First-principles data

(101̄0)-oriented C₆PbSi₅ surface in P31m, 9.6-Å-thick slab by PBEsol -> conduction band minimum below the vacuum level 4.5 eV
(112̄0)-oriented hexagonal-diamond germanium surface in P6₃/mmc, H-passivated thin film, t = 6.0 Å by LDA -> conduction band minimum below the vacuum level 3.0 eV
rock-salt PbTe in Fm-3m, (110) surface, 11.5 Å film by PBE -> conduction band minimum below the vacuum level 4.2 eV; vs expt.: PbTe (Fm-3m): electron affinity = 4.6 eV (photoemission)
(001)-oriented Al₄GeO₈ surface in C2/m, 7.6-Å-thick slab by PBEsol -> conduction band minimum below the vacuum level 4.9 eV
InBPSb in P3m1, (11-20) surface, 7.8 Å film by PBE0@PBE -> conduction band minimum below the vacuum level 3.4 eV
(010)-oriented ordered Cd₀.₅Zn₀.₅Te surface in Cm, 8.8-Å-thick slab by r2SCAN -> conduction band minimum below the vacuum level 3.5 eV
(110)-oriented gallium(III) antimonide surface, 6.6-Å-thick slab by revPBE -> conduction band minimum below the vacuum level 4.3 eV; vs expt.: electron affinity = 4.06 eV (single crystal, (110) face, photoelectric threshold minus gap)
lead monoxide, 2D sheet by WC -> conduction band minimum below the vacuum level 2.0 eV
ordered Ga₀.₈Al₀.₂P, slab cut parallel to the (100) plane, ≈9-Å-thick layer, film plane {310} in the underlying cubic frame, outermost Ga exchanged for B by PBE+D3 -> conduction band minimum below the vacuum level 4.7 eV
(110)-oriented ordered Mg₀.₅Cd₀.₂₅Zn₀.₂₅O surface in P4mm, 8.8-Å-thick slab by PBEsol -> conduction band minimum below the vacuum level 3.6 eV
(001)-oriented Bi₂O₆Zn surface in P4₂/mnm, 5.0-Å-thick slab by PBE -> conduction band minimum below the vacuum level 6.2 eV
(100)-oriented Cd₃SSeTe surface in Imm2, 8.9-Å-thick slab by r2SCAN -> conduction band minimum below the vacuum level 4.2 eV
Al₃BN₄, 2D sheet by MS2 -> conduction band minimum below the vacuum level 2.2 eV
(110)-oriented aluminium antimonide surface, 6.5-Å-thick slab by r2SCAN -> conduction band minimum below the vacuum level 4.9 eV; vs expt.: electron affinity = 3.65 eV (single crystal, (110) face, photoelectric threshold minus gap)
(101̄0)-oriented SSe₂Zn₃ surface in P6₃mc, 10.3-Å-thick slab by PBE -> conduction band minimum below the vacuum level 4.0 eV
3R-molybdenum(IV) sulfide in R3m, 2D sheet, N = 2 layers by HSE06@PBE (remark: doubtful) -> conduction band minimum below the vacuum level 3.8 eV; vs expt.: MoS2 (P63/mmc): electron affinity = 4 eV
(001)-oriented β-silver(I) telluride surface, 15.5-Å-thick slab by r2SCAN+D3(BJ) -> conduction band minimum below the vacuum level 4.3 eV
(112̄0)-oriented CuPt-ordered GaP₀.₅As₀.₅ surface, 4.0-Å-thick slab by PBE -> conduction band minimum below the vacuum level 3.7 eV
MoSeTe, sheet by PBE0@PBE (remark: doubtful) -> conduction band minimum below the vacuum level 3.4 eV
(100)-oriented tetragonal hafnium dioxide surface, 5.3-Å-thick slab by HSE06@PBE -> conduction band minimum below the vacuum level 1.5 eV; vs expt.: HfO2 (phase not stated): electron affinity = 2.7 eV
(010)-oriented ordered Sc₀.₅Al₀.₅N surface in Pmmn, 8.7-Å-thick slab by PBEsol -> conduction band minimum below the vacuum level 3.0 eV
(0001)-oriented trigonal tellurium surface, 6.0-Å-thick slab by PBE+D3(BJ) -> conduction band minimum below the vacuum level 4.7 eV; vs expt.: Te (hexagonal, P3121): electron affinity = 4.44 eV
InSbSeTe₂ in R3m, 2D sheet, N = 2 layers by HSE03 (remark: doubtful) -> conduction band minimum below the vacuum level 4.1 eV
(110)-oriented zinc-blende magnesium telluride surface, 16.1-Å-thick slab by PBE -> conduction band minimum below the vacuum level 3.4 eV
Li4NH, (001) film, about 10 Å thick, with Cu for the outermost Li by BLYP -> conduction band minimum below the vacuum level 3.4 eV
(010)-oriented Mg₃SSe₅Zn₃ surface in Cm, 6.2-Å-thick slab by HSE06@PBE -> conduction band minimum below the vacuum level 3.3 eV
(001)-oriented tellurium(IV) oxide surface in P4₃2₁2, 11.2-Å-thick slab by PBEsol -> conduction band minimum below the vacuum level 3.1 eV
GeSb₂Se₄, Bi at the Sb position (site 2 of 2) in a sheet, 1 out of 8 by r2SCAN (remark: doubtful) -> conduction band minimum below the vacuum level 5.6 eV
(010)-oriented ordered GeSe₀.₅Te₀.₅ surface in Cm, 12.1-Å-thick slab by PBEsol -> conduction band minimum below the vacuum level 4.2 eV
chromium(III) oxide chloride in Pmmn, 2D sheet, N = 3 layers by PBE -> conduction band minimum below the vacuum level 4.8 eV
(010)-oriented MgSe₃Zn₂ surface in Imm2, 12.2-Å-thick slab by PBE -> conduction band minimum below the vacuum level 4.0 eV
InAl2P3 in P3m1, (11-20) surface, 6.0 Å film by PBEsol+D3(BJ) -> conduction band minimum below the vacuum level 4.9 eV